Crystal	Symmetry	System	Method	Remark	Result	lab value
CaSb3S3Br5	Pm, monoclinic	-	r2SCAN+rVV10	-	volume 28 Å³/atom	-
Ta2OsHg	P4/nmm	-	DFT (r2SCAN)	-	bulk modulus 177 GPa	-
CsSrI3 (cesium strontium iodide)	Cmcm, orthorhombic	-	hybrid DFT (HSE06)	-	calculated band gap 4.8 eV	-
K5As4 (potassium arsenide)	P2_1, monoclinic	-	r2SCAN+rVV10	-	formation energy -0.5 eV/atom	K5As4 (C2/m): formation enthalpy -452.7 kJ/mol (298 K)
ZrBr2 (zirconium bromide)	P6_3/mmc, hexagonal	-	HSE06+D3	-	net magnetic moment 0.0 μB/atom	-
ZnGa2SiAs4 (1 0 2) surface	I-42m, tetragonal	-	r2SCAN+rVV10	-	ionization energy 5.2 eV	-
Th-Cu-Au compound Th2CuAu3	P6/mmm, hexagonal	neutral Cu vacancy defect (Vac_Cu), at the Cu-rich extreme	DFT (PBEsol)	-	formation energy 1.0 eV	-
Sc-Hf-Bi compound ScHfBi2	P-3m1, trigonal	(10-10)-oriented surface	RPBE	-	adsorption energy of N by RPBE -1.02 eV	-
AgCu3I4 (silver copper iodide)	I-42m, tetragonal	-	DFT (r2SCAN)	-	volume 29 Å³/atom	-
MgZn3O4	Cm	(10-1) surface	DFT (r2SCAN)	-	surface energy 1.2 J/m2	-
Cu2PoO4	I41/a	-	r2SCAN+U+rVV10	-	net magnetic moment 0.0 μB/atom	-
AgFe(CO3)(SeO3)	R3, rhombohedral	-	r2SCAN+U+rVV10	-	calculated least direct gap 2.01 eV	-
Rb4Ag33Cl2 (rubidium silver chloride)	P-3, trigonal	-	r2SCAN+rVV10	-	mean surface energy of the equilibrium shape 0.36 J/m²; share of the equilibrium shape on its main form of face 71 %; flatness of the equilibrium shape 4.47; elongation of the equilibrium shape 1; sphericity of the equilibrium shape 0.63; formation energy of a 5 nm particle -0.100 eV per atom	-
Hf-Re-Pt compound Hf2RePt	Fm-3m, cubic	(1 1 0)-oriented surface	DFT (r2SCAN)	-	work function 4.4 eV	-
WSi2N4 (0001) surface	P6_3/mmc, hexagonal	-	r2SCAN+rVV10	-	surface energy 0.2 J/m2	-
Pr2PdSnO7	Imma	-	DFT (PBEsol)	-	bulk modulus 178 GPa	-
Li4BaAs2 (lithium barium arsenide)	R-3m, rhombohedral	(01-12)-oriented surface	r2SCAN+rVV10	-	surface energy 0.8 J/m2	-
Ba2Ru2Cu4P5 (barium ruthenium copper phosphide)	P4/mmm, tetragonal	-	DFT (r2SCAN)	-	density 6.18 g/cm³; energy above competing phases 22 meV/atom; cohesive energy 4.48 eV/atom; states at Fermi level 0.41 per eV per atom	-
cubic Ag3PO4	-	-	DFT (r2SCAN)	-	volume 14 Å³/atom	volume 13.68 Å³/atom (diffraction)
ScAlO3 (scandium aluminum oxide)	R3c, rhombohedral	-	DFT (r2SCAN)	-	density 4.08 g/cm³; energy above competing phases 55 meV/atom; cohesive energy 6.76 eV/atom	ScAlO3 (perovskite, Pnma): density 4.28 g/cm³
Ti-Mn-Cu-Cd compound Ti2MnCu2Cd2	I4/mmm, tetragonal	-	DFT (r2SCAN)	the magnetic order is undecided	largest atomic moment 0.25 μB; magnetisation 0.00 T; size of the spin polarisation at Fermi level 0.00 %; lead of parallel spins over the best other order 0.0 meV per magnetic atom	-
Li2VF6 (lithium vanadium fluoride)	C2/m, monoclinic	(2 0 -1)-oriented surface	r2SCAN+rVV10	-	semilocal ionisation energy 7.15 eV; semilocal electron affinity 6.43 eV	-
CaZr3C2N2	R-3m, rhombohedral	-	DFT (r2SCAN)	-	net magnetic moment 0.0 μB/atom	-
Sc3Hf5N8 (scandium hafnium nitride)	R-3m, rhombohedral	(01-12)-oriented surface	the study of adsorption in HSE06 (starting from r2SCAN's structures)	on one of two sides that nearly tie	adsorption energy of H by HSE06 -0.60 eV	-
Sr7H12Br2	P-6, hexagonal	-	DFT (r2SCAN)	-	net magnetic moment 0.0 μB/atom	-
Li5AuO4	C2/m	-	DD-r2SCANH with spin-orbit coupling	-	excess of the least direct gap over the band gap by DD-r2SCANH 0.00 eV	-
Zr6O11	Pmm2	-	a fit to the RPA's screening (on r2SCAN's bands)	-	inverse range of the screening 1.42 Å⁻¹	-
Sb2As2OSe2S3	P2_1, monoclinic	-	r2SCAN+D4	-	shear modulus 13 GPa; Young's modulus 31 GPa	-
PrAg3Se3 (praseodymium silver selenide)	P-31m, trigonal	-	hybrid DFT (HSE06)	4f levels left out	calculated least direct gap 1.60 eV; calculated band gap with spin-orbit coupling 1.49 eV	-
Mg2In2SeS4 (0001) surface	P-3m1, trigonal	-	r2SCAN+rVV10	-	ionization energy 5.4 eV	-
TmNi2P2 (thulium nickel phosphide)	I4/mmm, tetragonal	-	DFT (r2SCAN)	-	volume 14 Å³/atom	-
Ag6CrCl8 (silver chromium chloride)	I4/mmm, tetragonal	-	DFT (r2SCAN)	the magnetic order is undecided	net magnetic moment 0.3 μB/atom	-